zinc-blende ZnS in F-43m
functional: LDA (VWN)
theoretical VBM–CBM gap: 1.98 eV
lab value: band gap = 3.67 eV (cubic, 298 K)

tin monoxide, ultrathin sheet
functional: PBE
remark: doubtful: the cells may differ in a second way, such as a distortion that only some of them made, so their differences needn't come from the stated change
theoretical VBM–CBM gap: 2.87 eV

ordered Ge0.5Si0.5O2 in Cmmm, no. 65
functional: PBE0@PBE
theoretical VBM–CBM gap: 5.80 eV

LuNbO8Si2 in I-4m2, no. 119
functional: HSE06@PBE
theoretical VBM–CBM gap: 4.80 eV

HfS2Te in P21/m, no. 11
functional: optB88-vdW
theoretical VBM–CBM gap: 0.00 eV

Fe2Ni in Cmme, no. 67, (110) slab, 5.8 Å thick film
functional: LDA
theoretical VBM–CBM gap: 0.00 eV

MoNbS3 in P21/m, no. 11
functional: rVV10
theoretical VBM–CBM gap: 0.00 eV

1T-hafnium diselenide in P-3m1, no. 164, ultrathin sheet, number of layers: 3
functional: PBE+D3(BJ)
theoretical VBM–CBM gap: 0.38 eV
lab value: bulk HfSe2 (P-3m1): band gap = 1.1 eV

Cd2STe2Zn in Imm2, no. 44, (010) slab, 8.6 Å thick film
functional: PBE0@PBE
theoretical VBM–CBM gap: 2.53 eV

Cd3S2Se in Imm2, no. 44, (100) slab, 8.4 Å thick film
functional: HSE06
theoretical VBM–CBM gap: 2.55 eV

Cd2MgSeTe2 in P3m1, no. 156
functional: GLLB-SC
theoretical VBM–CBM gap: 1.87 eV

GaIn2N4Sc in I-4, no. 82
functional: HSEsol
theoretical VBM–CBM gap: 2.42 eV

Ta2O5 in Cmmm
functional: PBE0@PBE
theoretical VBM–CBM gap: 4.64 eV
lab value: Ta2O5 (phase not stated): band gap = 4.0 eV (approximate)

ordered In0.8Al0.2As in Cm, no. 8, (010) slab, 4.3 Å thick film
functional: r²SCAN
theoretical VBM–CBM gap: 1.94 eV

ordered Mg0.25Zn0.75O in Pm-3m, no. 221
functional: GW (G0W0@PBE)
theoretical VBM–CBM gap: 2.84 eV
lab value: Mg0.25Zn0.75O (alloy, wurtzite, P63mc): band gap = 3.8 eV (film, 300 K, optical absorption)

zinc-blende indium nitride, (110) slab, 3.6 Å thick film
functional: HSEsol
theoretical VBM–CBM gap: 1.96 eV
lab value: bulk InN (zincblende, F-43m): band gap = 0.61 eV (direct)

C6Ta5V in C2/m, no. 12, (100) slab, 13.2 Å thick film
functional: r²SCAN
theoretical VBM–CBM gap: 0.00 eV

Ag2KSbTe4 in I-42m, no. 121
functional: RPBE
theoretical VBM–CBM gap: 0.36 eV

titanium orthosilicate in I41md, no. 109
functional: vdW-DF2
theoretical VBM–CBM gap: 1.55 eV

GeSSe5Sn2 in Cm, no. 8, ultrathin sheet, number of layers: 2
functional: r2SCAN+D3(BJ)
theoretical VBM–CBM gap: 0.70 eV

CoMo4Ni2Pt in P4/mmm, no. 123
functional: PBE+rVV10L
theoretical VBM–CBM gap: 0.00 eV

ordered GaTe0.5Se0.5 in P-3m1, no. 164
functional: PBE0@PBE
theoretical VBM–CBM gap: 1.69 eV
lab value: GaTe0.5Se0.5 (alloy, monoclinic, C2/m): band gap = 1.8 eV (nanostructure, photoluminescence)

Bi2Ge2Te5 in Cm, no. 8
functional: PBE+SOC
theoretical VBM–CBM gap: 0.00 eV

S6SeSn4Te in R3m, no. 160
functional: PBEsol
theoretical VBM–CBM gap: 0.17 eV